formula & symmetry & system & theory & remark & result & experiment \\
\hline
cubic Ba$_{2}$YPaO$_{6}$ & Fm$\bar{3}$m & - & HSE06 hybrid DFT & - & calculated lowest direct bandgap 5.673 eV & - \\
cubic Ba$_{2}$RhVO$_{6}$ & Fm$\bar{3}$m & - & r2SCAN meta-GGA & - & maximum site-projected spin moment 0.000 Bohr magnetons & - \\
Cu2NiSn & Amm2 & - & SevenNet-0 (machine-learned potential) & - & shear modulus (VRH average) 27.82 GPa; VRH-averaged elastic modulus E 78.20 GPa; Poisson's ratio (Voigt–Reuss–Hill average) 0.405; longitudinal wave velocity of the polycrystalline aggregate 4.368 km/s; polycrystalline transverse sound velocity 1.743 km/s; Debye temperature (elastic) 245.1 K & - \\
orthorhombic InGaAlN$_{3}$ & Cmc2$_{1}$ & +1.5% biaxial strain parallel to (010) & DFT (PBEsol) & - & direction-averaged hole mass m$_{h}$ (harmonic mean) 0.483 mₑ; energy relative to the unstrained structure 5.277 meV atom⁻¹; mean biaxial stress (tension positive) 4.656 GPa & - \\
monoclinic ordered W$_{0.6}$Mo$_{0.4}$N & Cm & under biaxial strain of +1% in the (100) plane, other dimensions fixed & r2SCAN meta-GGA & - & N(E) within ~0.2 eV of E$_{F}$ 0.504 states/eV per atom; mean biaxial stress (tension positive) 7.939 GPa & - \\
monoclinic CuInBr$_{4}$ & C2/m & - & PBE+D3(BJ) & - & average volume per atom 26.8 Å3/atom & - \\
ordered AlSe$_{0.5}$S$_{0.5}$ & - & ultrathin sheet, ε$_{biax}$ = +0.75% in plane & HSE06 hybrid DFT & - & ionization energy 6.60 eV & - \\
monoclinic ordered AlP$_{0.875}$As$_{0.125}$ & Cm & - & GFN1-xTB (tight binding) & - & Debye temperature (elastic) 461.0 K & - \\
TaNbVN3 & P3m1 & +1.5% uniaxial strain along [0001] & DFT-LDA & - & average volume per atom 9.8 Å3/atom & - \\
hexagonal NaMgP & P6$_{3}$mc & +1.5% biaxial strain parallel to (0001) & DFT-LDA & - & unit cell dimension a 4.308 Å; c 8.981 Å; mass per unit volume 1.800 g/cm3; mean nearest-neighbour distance 2.628 Å; shortest Mg–neighbor distance in the first coordination shell 2.514 Å; maximum distance from Mg to its first-shell neighbors 2.514 Å & - \\
tetragonal PtTi & P4/mmm & - & DFT (PBE) & - & N(E) within ~0.4 eV of E$_{F}$ 1.161 states/eV per atom & - \\
Na6ZnCd2 & C2/m & - & DFT (PBE) & without LO-TO splitting & ω$_{max}$(Γ) 173 cm-1 & - \\
trigonal MnFePtNi$_{9}$ & P3m1 & -1.6% biaxial strain parallel to (0001) & DFT (PBEsol) & - & magnetization M 0.98 μB/atom & - \\
hexagonal ordered NaMg$_{0.5}$Cd$_{0.5}$ & P6$_{3}$/mmc & - & vdW-DF-cx & without LO-TO splitting & ω$_{max}$(Γ) 214 cm-1 & - \\
trigonal Hf$_{2}$TiN$_{3}$ & P$\bar{3}$m1 & - & DFT (PBE) & - & heat of formation -1.73 eV atom⁻¹ & - \\
LaNiInGa & Cmmm & - & MACE-MPA-0 (machine-learned potential) & - & shear modulus (VRH average) 35.11 GPa; VRH-averaged elastic modulus E 89.70 GPa & - \\
rock-salt ScS & Fm$\bar{3}$m & - & DFT (PBE) & without LO-TO splitting & ω$_{max}$(Γ) 303 cm-1 & - \\
cubic Cr$_{3}$Si & Fm$\bar{3}$m & - & DFT (PBEsol) & - & magnetization M 0.22 μB/atom & - \\
Ti4AlC2Sb & P-6m2 & - & DFT (PBEsol) & - & average volume per atom 14.1 Å3/atom & - \\
hexagonal HfTaN$_{2}$ & P$\bar{6}$m2 & - & DFT-LDA & - & N(E) within ~0.2 eV of E$_{F}$ 0.319 states/eV per atom; Fermi-surface average of v$_{F}$ 4.967 10⁵ m/s & - \\
CdSnN2 & P3m1 & at 3 GPa & PBE+D3(BJ) & - & average volume per atom 15.4 Å3/atom & - \\
tetragonal ordered PbZr$_{0.5}$Ti$_{0.5}$O$_{3}$ & P4/mmm & - & DFT (PBEsol) & - & direction-averaged hole mass m$_{h}$ (harmonic mean) 0.429 mₑ & - \\
Ti2CN & P4/mmm & - & DFT (PBE) & - & N(E) within ~0.2 eV of E$_{F}$ 0.321 states/eV per atom; Fermi-surface average of v$_{F}$ 5.910 10⁵ m/s; shear modulus (VRH average) 199.4 GPa; VRH-averaged elastic modulus E 478.1 GPa; elastic modulus C$_{11}$ 524.7 GPa; elastic modulus C$_{12}$ 147.4 GPa & Ti2CN (alloy, Fm-3m): Young's modulus 430 GPa (sound velocity) \\
cubic elpasolite Cs$_{2}$NaFeF$_{6}$ & - & - & DFT (PBEsol) & - & calculated band gap 1.58 eV & - \\
cubic CrAl$_{3}$ & Pm$\bar{3}$m & at the lattice parameters of CrIr$_{3}$ & r2SCAN meta-GGA & - & magnetization M 0.69 μB/atom & - \\
trigonal ordered Sn$_{0.25}$Si$_{0.75}$C & P3m1 & - & DFT (PBEsol) & - & shear modulus (VRH average) 144.9 GPa; VRH-averaged elastic modulus E 347.7 GPa; elastic modulus C$_{11}$ 402.4 GPa; elastic modulus C$_{12}$ 102.9 GPa; elastic modulus C$_{13}$ 64.02 GPa & - \\
rhombohedral RbAsF$_{6}$ & R$\bar{3}$ & under 6 GPa & PET-OMat-S+D3(BJ) (machine-learned potential) & - & average volume per atom 13.4 Å3/atom & - \\
cubic ordered Ca$_{0.5}$Sr$_{0.5}$TiO$_{3}$ & Fm$\bar{3}$m & - & r2SCAN meta-GGA & - & average volume per atom 11.7 Å3/atom & - \\
W3ZrSe8 & Pmm2 & - & PBE+D3(BJ) & - & mass per unit volume 8.488 g/cm3; mean nearest-neighbour distance 2.558 Å; unit cell dimension a 3.353 Å; lattice parameter b 12.71 Å; c 5.851 Å; average distance from the Zr site to its 6 nearest neighbors 2.644 Å & - \\
LiNbS3 & R3c & -3% biaxial strain in the (0001) plane & r2SCAN meta-GGA & - & direction-averaged hole mass m$_{h}$ (harmonic mean) 0.676 mₑ; energy relative to the unstrained structure 10.99 meV atom⁻¹; mean biaxial stress (tension positive) -3.109 GPa & - \\
SnPtS$_{2}$Se$_{2}$ & - & ultrathin sheet, ε$_{biax}$ = +2.4% in plane & HSEsol & doubtful: it includes the strain energy of another functional's geometry & energy relative to the unstrained structure 38.23 meV atom⁻¹ & - \\
orthorhombic ordered PtGe$_{0.5}$Si$_{0.5}$ & Pmn2$_{1}$ & -0.5% biaxial strain parallel to (010) & SevenNet-l3i5 (machine-learned potential) & - & average volume per atom 16.2 Å3/atom & - \\